Computed values

With PET-OMAD-S (machine-learned potential), we obtain for CdGa₄P₄Se [No. 160] (remark: without LO-TO splitting) a highest phonon wavenumber at q = 0 (without LO–TO splitting) of 360 cm^-1.

Calculations on WNi8 [I4/mmm] with PBEsol (remark: without LO-TO splitting) yield a highest phonon wavenumber at q = 0 (without LO–TO splitting) of 299 cm^-1.

With SevenNet-0 (machine-learned potential), we obtain for an ultrathin sheet of B₂NAs (remark: without LO-TO splitting) a highest phonon wavenumber at q = 0 (without LO–TO splitting) of 1105 cm^-1.

With PBEsol, we obtain for HfZr2TiO8 [C222] (+3% biaxial strain in the (010) plane, other dimensions held) (remark: without LO-TO splitting) a highest phonon wavenumber at q = 0 (without LO–TO splitting) of 732 cm^-1.

With PET-OMat-S (machine-learned potential), we obtain for Al₄PAsSb₂ [No. 121] (remark: without LO-TO splitting) a highest phonon wavenumber at q = 0 (without LO–TO splitting) of 385 cm^-1.

Calculations on ordered In₀.₈Al₀.₂As [No. 8] with PET-OMat-S (machine-learned potential) (remark: without LO-TO splitting) yield a highest phonon wavenumber at q = 0 (without LO–TO splitting) of 321 cm^-1.

With PBEsol, we obtain for CuAlTe2 [Pmn21] (remark: without LO-TO splitting) a highest phonon wavenumber at q = 0 (without LO–TO splitting) of 344 cm^-1.

With MACE-MPA-0 (machine-learned potential), we obtain for Ni₃PdSn₃ [No. 8] (remark: without LO-TO splitting) a highest phonon wavenumber at q = 0 (without LO–TO splitting) of 221 cm^-1.

With PET-MAD-S 1.6 (machine-learned potential), we obtain for Mo₄GaPbC₂ [No. 187] (remark: without LO-TO splitting) a highest phonon wavenumber at q = 0 (without LO–TO splitting) of 579 cm^-1.

Calculations on InBN2 [P-3m1] with PBEsol (remark: without LO-TO splitting) yield a highest phonon wavenumber at q = 0 (without LO–TO splitting) of 1519 cm^-1.

With PET-OMat-S (machine-learned potential), we obtain for Fe5CoPd6 [Immm] (remark: without LO-TO splitting) a highest phonon wavenumber at q = 0 (without LO–TO splitting) of 231 cm^-1.

Calculations on Be₃Zn₃S₄Te₂ [No. 156] with PET-OMat-S (machine-learned potential) (remark: without LO-TO splitting) yield a highest phonon wavenumber at q = 0 (without LO–TO splitting) of 597 cm^-1.

Calculations on C₁₈H₁₀Cl₂O₂S₂ [No. 2] (uniaxially strained by -3.6% along [100]) with r2SCAN+D3(BJ) (remark: without LO-TO splitting) yield a highest phonon wavenumber at q = 0 (without LO–TO splitting) of 3214 cm^-1.

Calculations on COTe [No. 160] (uniaxially strained by +1% along [11-20]) with r2SCAN+D3(BJ) (remark: doubtful: the differences between the cells may be largely numerical noise or rounding; without LO-TO splitting) yield a highest phonon wavenumber at q = 0 (without LO–TO splitting) of 1975 cm^-1.

With PBEsol, we obtain for magnesium metasilicate [No. 61] (+3% [010]/[001] shear strain) (remark: without LO-TO splitting) a highest phonon wavenumber at q = 0 (without LO–TO splitting) of 1122 cm^-1. In experiments on unstrained MgSiO3 (Pbca), the highest zone-centre phonon is 1152 cm⁻¹ (60 K, polarised infrared reflectance).

With WC, we obtain for LaGa₂Si₂ [No. 164] (remark: without LO-TO splitting) a highest phonon wavenumber at q = 0 (without LO–TO splitting) of 316 cm^-1.